DFT results

With DFT (PBEsol), we obtain for RbKO2 [Aem2] (1 + 1 superlattice) a volume of 20.1 A^3/atom.
With SCAN, we obtain for PtPd2Yb [P4/mmm, no. 123] a volume of 15.9 A^3/atom.
With HSEsol+SOC, we obtain for PdAl [Pnma] a D(E) averaged from about 0.4 eV below to about 0.4 eV above E_F of 0.214 states/eV per atom.
With DFT (LDA), we obtain for MnNb2Zr [P4/mmm, no. 123] a computed band gap of 0.00 eV.
Calculations on LaCN2Cl [P21/m, no. 11] with DFT (PBEsol) yield an electron effective mass m* of 2.02 mₑ.
Calculations on Zn2MgCaO2S2 [P3m1, no. 156] ((1,1) superlattice) with hybrid DFT (HSE06) yield a volume of 16.2 A^3/atom.
Calculations on WVO4 [P21/m, no. 11] ((4,4) superlattice) with DFT (PBEsol) yield a computed band gap of 0.00 eV.
Calculations on InRu2W [Fm-3m, no. 225] with DFT (LDA) yield a D(E) averaged from about 0.4 eV below to about 0.4 eV above E_F of 1.190 states/eV per atom.
Calculations on Rh3Ir3Gd2C2 [R-3m, no. 166] ((2,2) superlattice) with PET-OMat-S (machine-learned potential) yield a formation energy from the elements of -0.36 eV per atom.
With WC, we obtain for Ir2Ta3Zr3 [R32, no. 155] a computed band gap of 0.00 eV.
With MACE-MPA-0 (machine-learned potential), we obtain for Rh4Cu [I4/mmm] a stiffness matrix element C44 of 139.7 GPa, a highest Γ-point phonon frequency of the simulation cell of 215.0 cm-1, a Poisson's ratio (Hill) of 0.297, a polycrystalline longitudinal elastic wave velocity v_l of 5.592 km s⁻¹, a transverse acoustic velocity v_T in polycrystalline form of 3.004 km s⁻¹ and a Debye temperature from elastic constants of 417.0 K.
With PET-OMAD-S (machine-learned potential), we obtain for MgAl2Se2S2 [P-4] (2 + 2 superlattice) a Hill shear modulus of 19.80 GPa, a Young's modulus (Voigt–Reuss–Hill average) of 50.45 GPa, a Poisson's ratio (Hill) of 0.274, a polycrystalline longitudinal elastic wave velocity v_l of 4.552 km s⁻¹, a transverse acoustic velocity v_T in polycrystalline form of 2.539 km s⁻¹ and a Debye temperature from elastic constants of 295.1 K.
With DFT (r2SCAN), we obtain for Al2InNAsP [Pm, no. 6] ((1,1) superlattice) a reflectance at 589 nm of 25.80 %, a refractive index n (λ = 589 nm) of 3.042, a k (589 nm) of 0.250, a refractive index n (λ = 193 nm) of 1.820 and a k (193 nm) of 2.355.
Calculations on In4HgSeS2 [P2/m] with PET-MAD-S 1.6 (machine-learned potential) yield a bulk modulus K of 46 GPa.
Calculations on GaAlNi2Pd2Pt2 [Pmmm, no. 47] ((1,1) superlattice) with OFR2 yield a D(E) averaged from about 0.4 eV below to about 0.4 eV above E_F of 0.748 states/eV per atom, a spin polarisation in the vicinity of the Fermi level of -29.81 % and a maximum site-projected spin moment of 0.502 μB.
Calculations on BiAuCa [P63mc, no. 186] with OFR2 (remark: doubtful: it includes the strain energy of another functional's geometry) yield a formation energy from the elements of -0.71 eV per atom.
Calculations on Cu3NiPt4 [P4/mmm, no. 123] with DFT (r2SCAN) yield a net magnetic moment μ of 0.25 μ_B/atom.
Calculations on Ni6SnMn [P4/mmm, no. 123] ((1,1) superlattice) with MS-PBEl yield a D(E) averaged from about 0.4 eV below to about 0.4 eV above E_F of 0.611 states/eV per atom, a spin polarisation in the vicinity of the Fermi level of -20.38 % and a maximum site-projected spin moment of 3.487 μB.
Calculations on KLuF4 [P4/mmm, no. 123] with DFT (PBEsol) yield a computed band gap of 6.02 eV.
With DFT (PBEsol), we obtain for Ru2BC [P-6m2] (1 + 1 superlattice) a bulk modulus K of 355 GPa.
Calculations on HfZrTi2N4 [P2/m] with PET-MAD-S 1.6 (machine-learned potential) yield a formation energy from the elements of -1.94 eV per atom.
With DFT (LDA), we obtain for WVB4 [Pmma, no. 51] ((2,2) superlattice) (remark: doubtful: it includes the strain energy of another functional's geometry) a formation energy from the elements of -0.45 eV per atom.
As measured, CdS (F-43m) has a volume of 24.81 Å³/atom (diffraction). Calculations on NaCl-type cadmium sulfide with SevenNet-l3i5 (machine-learned potential) yield a volume of 20.9 A^3/atom.
With DFT (r2SCAN), we obtain for CdZnCa2P2 [P2/m, no. 10] ((2,2) superlattice) an optical absorption threshold at 10 per micron of 2.110 eV, a reflectance at 589 nm of 39.98 %, a refractive index n (λ = 589 nm) of 4.390, a k (589 nm) of 0.454, a refractive index n (λ = 193 nm) of 1.172 and a k (193 nm) of 1.728.
With DFT (r2SCAN), we obtain for ScInTeSe [Pm] (1 + 1 superlattice) a formation energy from the elements of -0.95 eV per atom.
With PBEsol+DMFT, we obtain for Ni2Au [P-3m1] a largest long-lived d-shell local moment in the paramagnetic state of 0.407 μB, a max. d-shell μ_inst of 1.032 μB and a mass enhancement m*/m of 2.826.
Calculations on MgAs2 [I4122, no. 98] with MACE-MPA-0 (machine-learned potential) yield a Hill shear modulus of 9.50 GPa, a Young's modulus (Voigt–Reuss–Hill average) of 26.41 GPa, a stiffness matrix element C11 of 41.70 GPa, a stiffness matrix element C12 of 38.67 GPa, a stiffness matrix element C13 of 34.13 GPa and a stiffness matrix element C33 of 67.59 GPa.
Calculations on Zn2C [Fm-3m, no. 225] with RPA@r2SCAN yield a formation energy from the elements of 0.56 eV per atom.
Calculations on silicon diselenide [Ibam, no. 72] with rev-vdW-DF2 yield a Hill shear modulus of 6.27 GPa, a Young's modulus (Voigt–Reuss–Hill average) of 16.55 GPa and a Poisson's ratio (Hill) of 0.319.
Calculations on Pd2Ni2Si [Cmm2, no. 35] ((2,2) superlattice) with DFT (r2SCAN) yield a reflectance at 589 nm of 56.58 %, a refractive index n (λ = 589 nm) of 2.537, a k (589 nm) of 3.296, a refractive index n (λ = 193 nm) of 1.254 and a k (193 nm) of 1.752.
With TM, we obtain for MnAsTe2 [R-3m] (1 + 1 superlattice) a D(E) averaged from about 0.4 eV below to about 0.4 eV above E_F of 0.742 states/eV per atom, a spin polarisation in the vicinity of the Fermi level of -49.68 % and a maximum site-projected spin moment of 3.950 μB.
Calculations on Pb2Ga2KCs [P4mm, no. 99] with r2SCAN+D3(BJ) yield a D(E) averaged from about 0.4 eV below to about 0.4 eV above E_F of 0.285 states/eV per atom.